orthorhombic WGe2 (tungsten germanide) (space group Immm, no. 71), Ti_W defect, doped at 1 in 9, biaxially strained by +0.8% in the (100) plane by PBE => density of states within about 0.4 eV of the Fermi energy 0.328 states/eV per atom
(1 1 0) zinc-blende InBi surface, 7.1 Å thin film by PBEsol => average nearest-neighbor distance 2.910 Å, distance between the top and bottom atomic planes of the slab 5.315 Å, minimum distance between any two atoms 2.908 Å
orthorhombic ordered Ga0.6Al0.4As (space group Imm2, no. 44) by rSCAN (remark: doubtful: it includes the strain energy of another functional's geometry) => formation energy per atom -0.52 eV/atom
monoclinic ordered W0.5Mo0.5O3 (space group Pm, no. 6) by r²SCAN => calculated lowest direct band-gap energy E_dir 2.679 eV
monoclinic InTaS2Se2 (space group Pm, no. 6), freestanding sheet, 2-layer stack by HSE06 => calculated lowest direct band-gap energy E_dir 0.632 eV
(1 1 0) orthorhombic NaNO2 surface (space group Imm2, no. 44), 12.1 Å thin film by HSE06@PBE => calculated band gap 4.41 eV; vs measured: bulk NaNO2 (Imm2): optical gap = 3.14 eV (293.15 K, optical absorption edge)
(1 1 0) tetragonal WGeSi surface (space group I4mm, no. 107), 9.3 Å thin film by PBE => density of states within about 0.2 eV of the Fermi energy 0.597 states/eV per atom
Ba2Si3Ge (space group Imm2), (010) surface, 9.4 Å film by PBEsol => average nearest-neighbor distance 2.661 Å, distance between the top and bottom atomic planes of the slab 7.190 Å, minimum distance between any two atoms 2.325 Å